Computed values

r2SCAN meta-GGA gives CdSc2S4 thiospinel (evaluated at temperature T = 600 K) a median MFP of heat-carrying phonons of 48 nm, a median phonon group velocity (heat-carrying modes) of 2.6 km s⁻¹ and a median relaxation time of heat-carrying phonons of 15 ps. HSE06 + spin-orbit coupling predicts that electrons in BaCu2SnS4 [P3121] has an absolute Seebeck coefficient S(T = 600 K) at doping level N = 1e+18 cm⁻³ of -392 μV/K, an absolute Seebeck coefficient S(T = 600 K) at doping level N = 1e+19 cm⁻³ of -204 μV/K and an absolute Seebeck coefficient S(T = 600 K) at doping level N = 1e+20 cm⁻³ of -67 μV/K. r2SCAN meta-GGA predicts that Y2RuIrIn [Imm2] has a temperature coefficient of resistivity at 300 K of 0.35 % per K, a resistivity ρ at T = 77 K of 8.1 micro-ohm cm, a 8 nm wire resistivity at 300 K along the best of three axes of 61 micro-ohm cm, a current-weighted electron mean free path at 300 K of 5.7 nm, a transport relaxation time τtr (Drude model, 300 K) of 10 fs and an electronic thermal conductivity κe at 300 K estimated using the Wiedemann-Franz law of 17 W/(m·K). r²SCAN+rVV10 gives monoclinic RbTaCl6 [C2/c] (evaluated at temperature T = 300 K) a phonon thermal conductivity along the a axis of 0.48 W/(m·K), a lattice contribution to the b-axis thermal conductivity of 0.42 W/(m·K) and a c-axis lattice thermal conductivity of 0.44 W/(m·K). r2SCAN meta-GGA gives orthorhombic Sc2CoNiAl [Imm2] a resistivity ρa at T = 300 K of 13 micro-ohm cm, a ρ (I ∥ b) at 300 K of 36 micro-ohm cm and a resistivity parallel to c at 300 K of 65 micro-ohm cm. r²SCAN+rVV10 gives monoclinic copper(II) selenite (CuSeO3) [P2_1/c] a volume of 13.4 A^3/atom. As measured, CuSeO3 (P-1) has a volume of 13.20 Å³/atom (diffraction). r²SCAN and r²SCAN+rVV10 gives monoclinic Ba3Sr2CaS6 [C2/m] a low-frequency dielectric constant of 11.8. r2SCAN meta-GGA predicts that BaGe2F6 [C2/c] has an ion-clamped dielectric constant of 2.52, a vibrational part of the static dielectric constant of 4.80, a RI of 1.59, a Δn of 0.033, a normal-incidence reflectance below the band gap of 0.051 and an αel of 12.8 Å³ per formula unit. r2SCAN meta-GGA predicts that orthorhombic Cs2LiVO4 [Cmc2_1] has a dω_max/dP of 6.2 cm-1/GPa, a Gruneisen parameter of the highest phonon mode of 0.23, a min. Grüneisen γ (modes ≥ 50 cm-1) of -0.03 and a K of 32 GPa. r2SCAN meta-GGA predicts that tetragonal strontium disulfide (SrS2) [I4/mcm] (evaluated at temperature T = 300 K) has a phonon thermal conductivity (κph) of 4.7 W/(m·K), a phonon thermal conductivity of the isotopically pure crystal of 4.7 W/(m·K), a κph with boundary scattering for 100 nm grains of 3.3 W/(m·K), a lattice contribution to the thermal diffusivity of 2.9 mm²/s, an isochoric heat capacity per unit volume of 1.59 MJ/(m³ K) and an anharmonic phonon linewidth as a percentage of phonon frequency (weighted by heat capacity) of 1.9. HSE06 + spin-orbit coupling gives orthorhombic ZnPt3O6 [Cmmm] an undoped Seebeck coefficient at 600 K of 356 μV/K and an undoped Seebeck coefficient at 900 K of 339 μV/K. r2SCAN meta-GGA gives LiNbO3-type MgTiO3 [R3c] a ν of the strongest IR band of 408 cm^-1, an integrated intensity of the strongest infrared absorption band of 1663 km/mol, an infrared intensity sum of 6573 km/mol and a maximum polar-mode LO frequency ωLO of 834 cm^-1.